{"compound": "FeB-type hafnium monosilicide", "system": "ε_biax = +1% in the (001) plane", "method": "DFT-PBEsol", "largest Si–ligand distance in the first coordination shell [Å]": 2.883, "strain along the (001) plane normal [%]": -0.524}
{"compound": "Li2TaNbO6", "space_group": "R3", "system": "-1% biaxial strain in the (0001) plane", "method": "SevenNet-l3i5 (machine-learned potential)", "total energy per atom referenced to zero strain [meV per atom]": 1.408, "average in-plane stress (tensile positive) [GPa]": -2.081}
{"compound": "WCoP", "space_group": "Pnma, No. 62", "system": "under biaxial strain of +3% in the (001) plane, other dimensions fixed", "method": "CHGNet 0.3.0 (machine-learned potential)", "remark": "doubtful: it relaxed to a cell whose proportions differ from the given one's by over 8%", "total energy per atom referenced to zero strain [meV per atom]": 24.89, "average in-plane stress (tensile positive) [GPa]": 10.48}
{"compound": "InGaB2N4", "space_group": "Cm, No. 8", "method": "GW (G0W0@PBE)", "calculated energy gap [eV]": 3.1}
{"compound": "Be2Cu", "space_group": "Fd-3m", "system": "at 9 GPa", "method": "DFT-r2SCAN", "DOS near E_F (about ±0.2 eV) [states/eV per atom]": 0.143}
{"compound": "GaAlAs2", "space_group": "P-4m2", "system": "-4.5% biaxial strain in the (001) plane", "method": "GW (G0W0@PBE)", "calculated energy gap [eV]": 1.4}
{"compound": "Cu6Cl5I", "space_group": "Cmmm, No. 65", "method": "PET-OMat-S (machine-learned potential)", "formation energy [eV atom⁻¹]": -0.3}
{"compound": "SiO2 (silica)", "space_group": "C2221, No. 20", "system": "ε_biax = +2% in the (001) plane", "method": "DFT-PBE", "calculated smallest direct gap [eV]": 5.509, "lab value": "unstrained SiO2 (P42/mnm): optical gap = 8.75 eV (single crystal, 290 K, optical absorption threshold)"}
{"compound": "Co2Fe5", "space_group": "Fmmm, No. 69", "system": "ε_biax = +0.8% in the (001) plane", "method": "DFT-PBEsol", "total magnetic moment per atom [μB/atom]": 2.2}
{"compound": "Ga7InP5As3", "space_group": "Cm, No. 8", "system": "uniaxially strained by +1% along [010]", "method": "HSE06@PBE", "remark": "doubtful: the k-mesh, or the interpolation on it, may be too coarse", "calculated energy gap [eV]": 1.5}
{"compound": "NbTiSr2O6", "space_group": "P4/mmm, No. 123", "system": "ε_biax = -0.8% in the (100) plane", "method": "DFT-PBE", "volume [Å3/atom]": 13}
{"compound": "CdSnO2", "space_group": "P4/nmm", "method": "DFT-PBE", "formation energy [eV atom⁻¹]": -1.0}
{"compound": "MoSi2-type Ti2Pd", "space_group": "I4/mmm", "method": "DFT-PBEsol", "DOS near E_F (about ±0.2 eV) [states/eV per atom]": 0.656, "⟨v_F⟩ [10⁵ m/s]": 4.076}
{"compound": "Mo3TaSe8", "space_group": "P-6m2, No. 187", "system": "ε_biax = +1.6% in the (0001) plane", "method": "GFN1-xTB (tight binding)", "DOS near E_F (about ±0.4 eV) [states/eV per atom]": 0.291, "total energy per atom referenced to zero strain [meV per atom]": 5.090, "average in-plane stress (tensile positive) [GPa]": 2.441}
{"compound": "Ag5Cl3I2", "space_group": "Immm, No. 71", "system": "ε_biax = +3% in the (001) plane", "method": "DFT-PBEsol", "remark": "doubtful", "hole eff. mass (directional harmonic avg.) [m_0]": 0.596}
{"compound": "HfSi3O8", "space_group": "C2/m, No. 12", "method": "HSE06@PBE", "calculated smallest direct gap [eV]": 5.427}
{"compound": "GaInO3", "space_group": "R3c, No. 161", "system": "under biaxial strain of +2% in the (10-10) plane, other dimensions fixed", "method": "HSE06@PBE", "calculated energy gap [eV]": 3.0, "lab value": "unstrained GaInO3 (β-Ga2O3 type, C2/m): band gap = 3.3 eV (approximate)"}
{"compound": "Cu3AsP2Cl2", "space_group": "Fmm2, No. 42", "system": "at 3 GPa", "method": "PBE+U", "DOS near E_F (about ±0.2 eV) [states/eV per atom]": 0.305}
{"compound": "Al2Ga", "space_group": "C2/c, No. 15", "method": "DFT-PBEsol", "calculated energy gap [eV]": 0.0}
{"compound": "PtPdTe2", "space_group": "P-3m1, No. 164", "system": "uniaxially strained by -1.2% along [1-100]", "method": "revPBE", "DOS near E_F (about ±0.2 eV) [states/eV per atom]": 0.501}
{"compound": "Al3P2As", "space_group": "P3m1, No. 156", "method": "DFT-PBE", "hole eff. mass (directional harmonic avg.) [m_0]": 0.308, "G_H [GPa]": 44.34, "modulus of elasticity (Hill average) [GPa]": 111.7, "C11 [GPa]": 144.7, "C12 [GPa]": 48.11}
{"compound": "Pb2CaSrO6", "space_group": "P4/mmm, No. 123", "system": "using the SrCaZr2O6 cell parameters", "method": "DFT-r2SCAN", "DOS near E_F (about ±0.2 eV) [states/eV per atom]": 0.022}
{"compound": "MgTi", "space_group": "Pm-3m, No. 221", "method": "DFT-PBEsol", "DOS near E_F (about ±0.2 eV) [states/eV per atom]": 0.841, "⟨v_F⟩ [10⁵ m/s]": 2.055, "G_H [GPa]": 33.97, "modulus of elasticity (Hill average) [GPa]": 88.54, "C11 [GPa]": 85.73, "C12 [GPa]": 69.58}
{"compound": "MoW3S3Se5", "space_group": "P3m1, No. 156", "system": "ε_biax = -3.6% in the (0001) plane", "method": "vdW-DF-cx", "remark": "doubtful", "hole eff. mass (directional harmonic avg.) [m_0]": 1.768}
{"compound": "ZnHgCl4", "system": "2D sheet, uniaxial strain of +3% in the sheet plane, transverse to the shortest primitive vector", "method": "DFT-PBE", "E_vac − E_CBM [eV]": 5.0}
{"compound": "Ge3Si13", "space_group": "Cm, No. 8", "system": "uniaxially strained by -2% along [100]", "method": "GFN1-xTB (tight binding)", "remark": "doubtful: the gap is so narrow that the bands may be inverted", "electron band mass [m_0]": 0.32}
{"compound": "InCu2Sb", "space_group": "P4/mmm, No. 123", "method": "DFT-PBEsol", "volume [Å3/atom]": 18}
{"compound": "ZrSiN2O", "space_group": "Cc, No. 9", "method": "SCAN", "calculated energy gap [eV]": 3.8}
{"compound": "WMoSe4", "system": "sheet, +2% biaxial strain in its plane", "method": "GLLB-SC", "hole eff. mass (directional harmonic avg.) [m_0]": 0.466}
{"compound": "FeMn3TiHf", "space_group": "P63/mmc, No. 194", "method": "DFT-PBE", "formation energy [eV atom⁻¹]": -0.2}
{"compound": "AsTaO4", "space_group": "Cmmm, No. 65", "method": "DFT-PBEsol", "volume [Å3/atom]": 12}
{"compound": "SnPbSr6O2", "space_group": "P4/mmm, No. 123", "system": "uniaxially strained by -2% along [100]", "method": "DFT (LDA)", "total energy per atom referenced to zero strain [meV per atom]": 3.401, "uniaxial stress (tension positive) [GPa]": -2.101}